We ran RPBE on mullite-type BiMn2O5 and found that its low-frequency dielectric constant is 32.4.

We ran PBE+U on tetragonal scheelite BiVO4 (I41/a) and found that its low-frequency dielectric constant is 83.5. In the lab, BiVO4 (C2/c) shows a static permittivity of 68 (polycrystal, microwave measurement at 5 GHz).

When CoBr2 (P-3m1) is calculated with r²SCAN+D3, with HSE06's ε∞ (remark: D3 may have made this false), the low-frequency dielectric constant is 6.2.

When zinc-blende CuCl (F-43m) is calculated with HSE06, the low-frequency dielectric constant is 6.6. Measurements on CuCl (F-43m) find a static permittivity of 7.7 (zincblende, constant strain).

When X2-Y2SiO5 (C2/c) is calculated with r²SCANh, the low-frequency dielectric constant is 10.7. When it is measured, the static permittivity is 10.96 (middle principal value, infrared generalized ellipsometry).

We ran RPBE on KTP-type TlTiO(PO4) and found that its low-frequency dielectric constant is 24.7.

When geikielite (MgTiO3) (R-3) is calculated with HSEsol, the low-frequency dielectric constant is 17.2. In the lab, MgTiO3 (R-3) shows a static permittivity of 16.

When NaI (Fm-3m) is calculated with r²SCANh, the low-frequency dielectric constant is 7.0. In the lab, it shows a static permittivity of 7.28 (293 K).

When hexagonal CdS is calculated with HSE06+D3, the low-frequency dielectric constant is 8.2. When it is measured, the static permittivity is 9.12.

When orthorhombic CsPbBr3 is calculated with r²SCAN+rVV10, the low-frequency dielectric constant is 16.6. Measurements on it find a static permittivity of 20.5 (MHz dielectric measurement).

When BaHo2CuO5 (Pnma) is calculated with LDA, the low-frequency dielectric constant is 21.0. When BaHo2CuO5 (Pnma) is measured, the static permittivity is 15.3 (ceramic, microwave frequency).

We ran HSE06+D3 on spinel MnFe2O4 (remark: D3 may have made this false) and found that its low-frequency dielectric constant is 17.1. In the lab, it shows a static permittivity of 9.3 (polycrystal, 298 K).

We ran r²SCAN on zabuyelite (Li2CO3) and found that its low-frequency dielectric constant is 5.1. In experiments on it, the static permittivity is 4.9 (291 K, at 200 kHz).

We ran r²SCAN on weissbergite (TlSbS2) and found that its low-frequency dielectric constant is 57.0. When it is measured, the static permittivity is 11.891 (300 K).

We ran PBE0 on LiBaF3 (Pm-3m) and found that its low-frequency dielectric constant is 15.6. Experimentally, LiBaF3 (Pm-3m) has a static permittivity of 11.71 (cubic).

We ran HSEsol on BaGd2CuO5 (Pnma) and found that its low-frequency dielectric constant is 18.9. When it is measured, the static permittivity is 16 (at 11.05 GHz).

We ran revPBE+D3 on CaSi2B2O8 (Pnma) and found that its low-frequency dielectric constant is 7.3. Measurements on CaSi2B2O8 (Pnma) find a static permittivity of 6.74 (by parallel-plate capacitance, on a single crystal).

We ran r²SCAN+D4 on zinc blende CdTe (F-43m) and found that its low-frequency dielectric constant is 10.5. Experiment gives CdTe (F-43m) a static permittivity of 10.2 (zincblende, 300 K).

When rock salt CaSe is calculated with r²SCAN+D3, the low-frequency dielectric constant is 10.7. In the lab, it shows a static permittivity of 7.8.

When perovskite KZnF3 (Pm-3m) is calculated with LDA, the low-frequency dielectric constant is 9.3. Experimentally, KZnF3 (Pm-3m) has a static permittivity of 8.6 (single crystal, infrared reflectivity at room temperature).

We ran r²SCANh on cubic AlSb and found that its low-frequency dielectric constant is 11.0. When it is measured, the static permittivity is 11.21 (300 K, from infrared measurement).

When K2Mo3O10 (C2/c) is calculated with r²SCANh, the low-frequency dielectric constant is 8.4. Experiment gives it a static permittivity of 5.6 (ceramic, microwave, sintered at 520 C).

We ran revPBE+D3 on corundum-type Cr2O3 and found that its low-frequency dielectric constant is 14.8. In the lab, Cr2O3 (R-3c) shows a static permittivity of 13.3.

We ran revPBE on BaY2CuO5 (Pnma) and found that its low-frequency dielectric constant is 24.7. Experimentally, it has a static permittivity of 9.4 (ceramic, at 12 GHz).

When CsCl-type CsBr (Pm-3m) is calculated with HSEsol, the low-frequency dielectric constant is 7.5. Experiment gives CsBr (Pm-3m) a static permittivity of 6.38 (CsCl structure, 298 K, at 1.6 kHz).

We ran PBE on LiMgVO4 (Cmcm) and found that its low-frequency dielectric constant is 9.8. Experiment gives it a static permittivity of 9.1 (microwave dielectric measurement).

When Sr2AlNbO6 (Fm-3m) is calculated with revPBE, the low-frequency dielectric constant is 34.0. In the lab, Sr2AlNbO6 (Fm-3m) shows a static permittivity of 18.7 (polycrystal, 90 K, capacitance bridge).

When seligmannite PbCuAsS3 is calculated with HSE06+D3, the low-frequency dielectric constant is 19.6. In the lab, it shows a static permittivity of 40 (seligmannite, 295 K, at 2 GHz).

We ran r²SCAN+U, with HSE06's ε∞ on thortveitite-type Mn2P2O7 (C2/m) and found that its low-frequency dielectric constant is 9.0. Measurements on Mn2P2O7 (C2/m) find a static permittivity of 7.34 (ceramic, microwave frequency).

We ran PBEsol on rock salt SrSe and found that its low-frequency dielectric constant is 11.5. Measurements on it find a static permittivity of 8.5.

When fluorite CdF2 (Fm-3m) is calculated with r²SCAN, the low-frequency dielectric constant is 7.9. As measured, it has a static permittivity of 8.33 (fluorite, 298 K).

When zinc blende ZnSe (F-43m) is calculated with HSEsol, the low-frequency dielectric constant is 9.0. Experimentally, it has a static permittivity of 9.1 (clamped).